DFT results

| crystal | space group | case | theory | remark | theoretical VBM–CBM gap [eV] | lab value |
|---|---|---|---|---|---|---|
| α-TeO2 | P41212 | (100) surface, 12.1 Å film | HSE06 hybrid DFT | - | 4.13 | bulk TeO2 (P43212): band gap = 3.69 eV (powder, 295 K, diffuse reflectance) |
| InAl2P2As | #119 | (100) face, film thickness 6.0 Å | BEEF-vdW | - | 0.59 | - |
| NiBiO4 (nickel bismuth oxide) | #109 | - | HSE06 hybrid DFT | doubtful | 0.96 | - |
| Ga5NPAs3 | Imm2 | - | HSE06 hybrid DFT | - | 0.84 | - |
| CaY2As2 (calcium yttrium arsenide) | #127 | (100) face, film thickness 3.9 Å | optB88-vdW | - | 0.00 | - |
| InSb2Se | R3m | sheet, 2 layers | HSE06+D3(BJ) | - | 0.00 | - |
| K2PbSSe | P21/m | (010) surface, 4.3 Å film | HSE06 hybrid DFT | - | 2.96 | - |
| SrCaTi2O6 (strontium calcium titanium oxide) | #121 | - | DFT (PBEsol) | - | 2.20 | - |
| Ga3B2NP4 | #160 | (11-20) face, film thickness 6.9 Å | HSE06 hybrid DFT | - | 1.60 | - |
| SrPtPoO6 | P312 | (11-20) surface, 8.1 Å film | rMS-RPBEl | - | 0.55 | - |
| LaRhGe (lanthanum rhodium germanide) | #12 | - | PBEsol+DMFT | - | 0.00 | - |
| Mg2Pd3Sb (magnesium palladium antimonide) | - | (11-20) film, film thickness ~9 Å, plane indexed on the ordered lattice, Ca replacing the outermost Mg atoms | HSE06 hybrid DFT | - | 0.00 | - |
| InAl2As3 (indium aluminum arsenide) | #31 | - | r2SCAN meta-GGA | - | 1.36 | - |
| LaPbO2Cl | P21/m | - | HSE06 hybrid DFT | - | 4.24 | - |
| intermetallic Ni3AgAl4 | #123 | (110) face, film thickness 6.1 Å | HSE06 hybrid DFT | - | 0.00 | - |
| In4Te3S | Pm | - | HSE06 hybrid DFT | - | 0.00 | - |
| intermetallic Fe4CoPt | #10 | - | mBEEF | - | 0.00 | - |
| In2GaAs3 | C2221 | (110) surface, 5.7 Å film | DFT (PBEsol) | - | 0.52 | - |
| intermetallic Nb2MoGa2 | #127 | (100) face, film thickness 13.5 Å | DFT (PBEsol) | - | 0.00 | - |
| intermetallic MgAg3 | #194 | (0001) face, film thickness 4.7 Å | r2SCAN meta-GGA | - | 0.00 | - |
| Co6Ge2Si | P-62m | - | PBEsol+DMFT | - | 0.00 | - |
| YScAgCu | F-43m | (110) surface, 4.8 Å film | HSE06 hybrid DFT | - | 0.00 | - |
| MgY2F8 | C2/m | (001) surface, 12.9 Å film | HISS | - | 9.44 | - |
| intermetallic Y2NiZn | - | (110) film, ≈10 Å thick, Y → Lu substitution at the outermost Y sites | vdW-DF-cx | - | 0.00 | - |
| Pb2SnS2Te | #164 | (10-10) face, film thickness 7.4 Å | SCAN+rVV10 | - | 1.39 | - |
| LaZnRhGe2 (lanthanum zinc rhodium germanide) | #119 | (100) face, film thickness 8.3 Å | r2SCAN meta-GGA | - | 0.00 | - |
| LuVO4 (lutetium vanadium oxide) | - | (001) film, thickness ≈ 8 Å, indices referred to the ordered cell | HSE06 hybrid DFT | - | 3.97 | - |
| Hf3NbCN2 | Imm2 | (010) surface, 11.3 Å film | r2SCAN meta-GGA | - | 0.00 | - |
| intermetallic Sr2Pd | #62 | (001) face, film thickness 19.3 Å | HSE06 hybrid DFT | - | 0.00 | - |
| CuCNSe | #160 | - | GW (G0W0 from PBEsol) | - | 2.75 | - |
| intermetallic SrLa5Ag6 | #65 | (100) face, film thickness 8.0 Å | HSE12s | - | 0.00 | - |
| intermetallic CoPtNi2Al2 | #99 | (110) face, film thickness 8.0 Å | HSE06 hybrid DFT | - | 0.00 | - |